We ran PBE+D3(BJ) on the (11-20) facet of Mg2AsI (space group R3m, rhombohedral) (11.0 Å thick layer) and found that its calculated electronic band gap is 1.28 eV. We ran HSE06@PBE on the (100) facet of Zn3O2S (space group Imm2, orthorhombic) (5.2 Å thick layer) and found that its calculated electronic band gap is 3.29 eV. When AlGa2B3N6 (space group Cm, monoclinic) is calculated with GW (G0W0@PBE), the calculated electronic band gap is 4.28 eV. We ran HSE06@PBE on an atomically thin sheet of tungsten dibromide dioxide (WO2Br2) (space group Pmma, orthorhombic) (1-layer) and found that its calculated electronic band gap is 1.87 eV. When the (001) facet of cesium monoxide (Cs2O) (space group Pnnm, orthorhombic) (4.2 Å thick layer) is calculated with HSEsol, the calculated electronic band gap is 1.07 eV. In the lab, bulk Cs2O (R-3m) shows a band gap of 2.0 eV (approximate). When the (11-20) surface of layered LiMoO2 (space group R-3m) (8.3 Å film) is calculated with revPBE, the calculated electronic band gap is 0.00 eV. We ran revPBE+D3(BJ) on germanium oxide (GeO2) (space group I41/amd, tetragonal) and found that its calculated electronic band gap is 2.00 eV. Experimentally, GeO2 (rutile, P42/mnm) has a band gap of 4.68 eV. When YInAl4N6 (space group Cm) is calculated with DFT-HSE06, the calculated electronic band gap is 3.59 eV. We ran HSE06@PBE on an atomically thin sheet of BiSbSeTe2 (space group R3m, rhombohedral) (N = 3 layers) and found that its calculated electronic band gap is 0.50 eV. We ran HSEsol on a sheet of MoCrO5S (space group Pm) (2 layers) (remark: doubtful) and found that its calculated electronic band gap is 1.42 eV. We ran DFT-PBE on magnesium silicon nitride (MgSiN2) (space group R-3m, rhombohedral) and found that its calculated electronic band gap is 4.33 eV. Experimentally, MgSiN2 (Pna21) has a band gap of 5.6 eV (X-ray emission and absorption). When the (100) facet of ScAuGe (space group P4/nmm, tetragonal) (9.5 Å thick layer) is calculated with DFT-PBEsol, the calculated electronic band gap is 0.00 eV. When Y2Sc3N5 (space group Immm) is calculated with DFT-r2SCAN, the calculated electronic band gap is 0.37 eV. We ran DFT-HSE06 on GaInO3 (space group R3c, rhombohedral) and found that its calculated electronic band gap is 3.06 eV. Experimentally, GaInO3 (β-Ga2O3 type, C2/m) has a band gap of 3.3 eV (approximate). We ran HSE06@PBE on SrCaSi (space group Pnma, orthorhombic) and found that its calculated electronic band gap is 0.85 eV. When MgH2MoO5 (space group P-1, triclinic) is calculated with PBE0@PBE, the calculated electronic band gap is 6.58 eV. We ran revPBE+D3(BJ) on the (11-20) facet of Ca3SSe2 (space group P-6m2, hexagonal) (4.1 Å thick layer) and found that its calculated electronic band gap is 2.67 eV. We ran r²SCANh on ordered InP0.6Sb0.4 (space group I-4m2, tetragonal) and found that its calculated electronic band gap is 0.70 eV. We ran HSE06@PBE on the (11-20) facet of α-germanium monotelluride (4.2 Å thick layer) and found that its calculated electronic band gap is 1.03 eV. In experiments on bulk GeTe (R3m), the optical gap is 0.5 eV. We ran DFT-PBE on the (0001) facet of Na3As-type sodium antimonide (4.8 Å thick layer) and found that its calculated electronic band gap is 0.56 eV. As measured, Na3Sb (hexagonal, P63/mmc) has a band gap of 1.1 eV (n-type photocathode). When the (11-20) facet of ordered Hg0.5Zn0.5Se0.5Te0.5 (space group P3m1, trigonal) (12.9 Å thick layer) is calculated with HSE03, the calculated electronic band gap is 1.26 eV. We ran DFT-r2SCAN on zinc-blende AlP (space group F-43m) and found that its calculated electronic band gap is 1.92 eV. In experiments on it, the band gap is 2.43 eV (zincblende, 300 K, indirect). When Al2NP (space group P3m1, trigonal) is calculated with DFT-HSE06, the calculated electronic band gap is 0.28 eV. We ran DFT-HSE06 on a sheet of WS2 (space group P63/mmc) (1 layer) and found that its calculated electronic band gap is 2.45 eV. In the lab, WS2 (tetralayer, P63/mmc) shows an optical gap of 1.49 eV (few layers, 4 layers, 300 K, photoluminescence). When the (0001) facet of alpha-quartz silicon dioxide (14.7 Å thick layer) is calculated with DFT-r2SCAN, the calculated electronic band gap is 4.17 eV. Experimentally, bulk SiO2 (quartz, P3121) has a band gap of 9.0 eV (approximate). When an atomically thin sheet of ordered W0.5Mo0.5O3 (space group Pmn21, orthorhombic) (1-layer) is calculated with HSE06@PBE, the calculated electronic band gap is 2.87 eV. When the (0001) facet of rhombohedral nickel subsulphide (7.0 Å thick layer) is calculated with DFT-r2SCAN, the calculated electronic band gap is 0.00 eV. Experimentally, bulk Ni3S2 (R32) has a band gap of 0 eV (a metal, no gap). When Ti2GeO6 (space group C2, monoclinic) is calculated with PBE+U, the calculated electronic band gap is 4.04 eV. We ran HSE06@PBE on lutetium niobate (LuNbO4) (space group I41/amd, tetragonal) and found that its calculated electronic band gap is 6.06 eV. When the (110) facet of YIrC2 (space group Amm2, orthorhombic) (8.5 Å thick layer) is calculated with DFT-PBE, the calculated electronic band gap is 0.27 eV. When Nb3InN4 (space group Pm-3m) is calculated with DFT-PBEsol, the calculated electronic band gap is 0.00 eV. We ran HSE06@PBE on the (11-20) facet of ordered In0.5Ga0.25Al0.25N (space group P3m1, trigonal) (8.4 Å thick layer) and found that its calculated electronic band gap is 1.77 eV.